crystal & space group & system & method & result & lab value \\
\hline
Bi$_{12}$GeO$_{20}$ & #82 & - & HSE06 & calculated bandgap 3.55 eV & Bi12GeO20 (I23): optical gap = 3.0 eV (approximate absorption edge) \\
BiMnO(PO$_4$) & #2 & - & r2SCAN+U & density 5.91 g/cm³ & - \\
Ga2Al3 & R-3m & spin-orbit: if heavy & r²SCAN & logarithmic average phonon frequency ω$_{log}$ in r2SCAN, including any spin-orbit correction 16.0 meV; intrinsic London penetration depth from r²SCAN, with any correction for spin-orbit coupling 24 nm; r2SCAN superconducting coherence length in the clean limit, including any spin-orbit correction 446 nm; relative width of the superconducting gap distribution on the Fermi surface in r2SCAN, with any spin-orbit coupling correction 45 %; product λ⟨ω²⟩ of EPC constant and mean square phonon frequency in r2SCAN, with any SOC correction 283 meV² & - \\
ZrO2 & Pca21 & - & HSE06 & calculated smallest valence-to-conduction band separation at the same k-point 5.64 eV & ZrO2 (monoclinic, P21/c): smallest direct gap = 5.3 eV (electron energy loss spectroscopy) \\
CsMnP & #129 & - & r2SCAN+rVV10 & magnetic moment 0.00 μ_B/atom & - \\
K4MgBi2 & R-3m & - & r²SCAN & volume per atom 47.8 Å3/atom & - \\
Mn$_4$GeSi$_3$ & #4 & - & r²SCAN & volume per atom 12.2 Å3/atom & - \\
Ba$_2$YbAl$_2$O$_6$ & #166 & - & r²SCAN & bulk modulus B$_0$ 105 GPa & - \\
Mg2MnCu3Sb3 & Imm2 & double counting: fixed, bands: r2scan, kelvin: 600 & r2SCAN+DMFT at 600 K with a fixed double counting, paramagnetic, with an assumed rate for phonons & dc resistivity ρ at T = 600 K (DMFT) 311 uOhm cm & - \\
Ag7TlSe & P4/nmm & - & r²SCAN & phonon-limited electrical resistivity at 300 K in the lowest-resistivity direction 9.56 uOhm cm; ratio of the resistivity along the least conductive direction to that along the most conductive 17.67; phonon-limited resistivity at 77 K from the Ziman formula (r2SCAN) 2.96 uOhm cm; r2SCAN relative temperature coefficient of the electron-phonon resistivity, d(ln ρ)/dT, at 300 K 0.343 % per K; τ$_{Drude}$ (300 K, r2SCAN) 17.9 fs; unscreened plasma frequency ω$_p$ from the r²SCAN functional 4.42 eV & - \\
BaCaMgIrO$_6$ & #216 & - & a learned potential, harmonic, on a structure that the potential relaxed and DFT didn't & MLIP-predicted lowest ω$_{opt}$(Γ) (< 0 if imaginary) -147 cm^-1; ML-potential frequency of the top Gamma-point phonon excluding the LO shift 803 cm^-1; MLIP-predicted frequency of the softest cell-doubling mode (negative for an unstable mode) -128 cm^-1; imaginary soft-mode frequency from an ML potential (most negative value, 0 if none) -147 cm^-1; highest phonon frequency from a machine-learned interatomic potential 803 cm^-1 & - \\
NaPt$_2$S$_3$ (0001) surface & #166 & - & r2SCAN+rVV10 & surface energy σ 0.32 J m-2 & - \\